Simulation summary

Q: What does r2SCAN give for CuLaOSe (space group P4/nmm, #129)?
A: The lattice constant a is 4.054 Å, the lattice constant c is 8.816 Å, the density is 6.816 g/cm³, the mean distance to the nearest neighbour is 2.441 Å and the shortest distance between two atoms is 2.374 Å.
Measurements on it find a = 4.067, c = 8.797 Å (diffraction).

Task: estimate the PBEsol result for the (010) surface of Al4TaTi (space group Amm2, #38) (7.8 Å film).
Answer: mean distance to the nearest neighbour 2.730 Å, distance between the film's outermost nuclei 6.161 Å and shortest distance between two atoms 2.671 Å

Q: What does PBEsol give for a neutral silicon monovacancy (VSi) (next to 2 Si, 4 Ti and 3 Zr) in ordered Zr0.5Ti0.5Si (space group Pmn21, #31) (32-atom cell, from the pure elements)?
A: The formation energy is 3.10 eV.

Q: What does r2SCAN give for niobium incorporated on the titanium sublattice (NbTi) in PtTi2Ba4O10 (space group Cmce, #64) (1 in 4) (remark: doubtful: it includes the strain energy of another functional's geometry)?
A: The substitution energy is 1.71 eV.

Task: estimate the PBEsol result for SnGeSi2O8 (space group Cmm2, #35).
Answer: lattice constant a 6.139 Å, lattice constant b 6.275 Å and lattice constant c 5.773 Å

Task: estimate the rev-vdW-DF2 result for the (100) surface of SnPb2CGe2 (space group I-4m2) (4.2 Å film) (remark: doubtful).
Answer: density of states within about 0.2 eV of the Fermi level 0.084 states/eV per atom

Q: What does SevenNet-l3i5 (machine-learned potential) give for GaIn3Te3Se (space group Immm, #71)?
A: The formation energy is -0.30 eV/atom.

Task: estimate the r2SCAN result for nickel incorporated on the ruthenium sublattice (NiRu) (next to 1 Pt and 11 Ru) in PtRu5 (space group Pmmn, #59) (5% Ni).
Answer: lattice constant a 2.717 Å, lattice constant b 12.90 Å, lattice constant c 4.702 Å, mean distance from the doped site to its 12 nearest neighbours 2.676 Å and change in volume per atom -0.679 %

Task: estimate the PBE result for the (110) surface of CuMnAl2 (space group P4/mmm, #123) (8.0 Å film).
Answer: net magnetic moment 0.69 μB/atom

Task: estimate the r2SCAN+rVV10 result for a sheet of Bi2Sb2SeTe5.
Answer: electron affinity 4.40 eV

Task: estimate the PBEsol result for the (100) surface of orthorhombic ZnGeN2 (space group Pna21, #33) (5.5 Å film).
Answer: mean distance to the nearest neighbour 1.803 Å, distance between the film's outermost nuclei 3.867 Å and shortest distance between two atoms 1.764 Å

Q: What does PBE+D3(BJ) give for a sheet of SnPtS2Se2 (space group P2/m) (1 layer)?
A: The cleavage energy is 0.43 J/m2.